Mg$_{2}$Zr (space group I4/mmm) by DFT-PBEsol → average volume per atom 21.7 A^3/atom
VRe$_{2}$Si$_{2}$ (space group I4/mmm) by DFT-r2SCAN → average volume per atom 13.3 A^3/atom
Sn2GeTe2Se (space group P3m1) by r2SCAN+rVV10 → average volume per atom 28.8 A^3/atom
LaRe4Al8 (space group I4/mmm) by DFT-PBE → average volume per atom 16.8 A^3/atom
SmCu2Si2 (space group I4/mmm, No. 139) by DFT-r2SCAN → average volume per atom 16.0 A^3/atom
CsLuSe$_{2}$ (space group P6$_{3}$/mmc) by r2SCAN+rVV10 → average volume per atom 30.7 A^3/atom
rutile GeO2 (space group P42/mnm) by r2SCAN+rVV10 → average volume per atom 9.2 A^3/atom; vs experiment: volume = 9.21 Å³/atom (diffraction)
SrIr$_{2}$Al$_{2}$ (space group P4/nmm) by DFT-r2SCAN → average volume per atom 19.0 A^3/atom
alpha-thorium disilicide by r2SCAN+rVV10 → average volume per atom 20.4 A^3/atom; vs experiment: volume = 20.35 Å³/atom (diffraction)
Lu$_{6}$Ge$_{4}$O$_{17}$ (space group P2/c) by DFT-r2SCAN → average volume per atom 13.6 A^3/atom; vs experiment: volume = 13.47 Å³/atom (diffraction)
Y2NiRhI (space group P-6m2) by r2SCAN+rVV10 → average volume per atom 23.8 A^3/atom
LaIr$_{4}$B$_{4}$ (space group P4$_{2}$/nmc), spin-restricted by DFT-r2SCAN → average volume per atom 12.4 A^3/atom; vs experiment: LaIr4B4 (P42/n): volume = 12.99 Å³/atom (diffraction)
Li$_{2}$MgIr (space group Fm$\bar{3}$m) by DFT-r2SCAN → average volume per atom 13.8 A^3/atom
SrCuSF (space group P4/nmm) by DFT-r2SCAN → average volume per atom 16.8 A^3/atom; vs experiment: volume = 16.94 Å³/atom (diffraction)
CsNbRh$_{5}$As$_{2}$ (space group P4/mmm) by DFT-PBE → average volume per atom 20.0 A^3/atom
Pt$_{4}$Al$_{4}$H (space group R3), spin-restricted by DFT-r2SCAN → average volume per atom 13.4 A^3/atom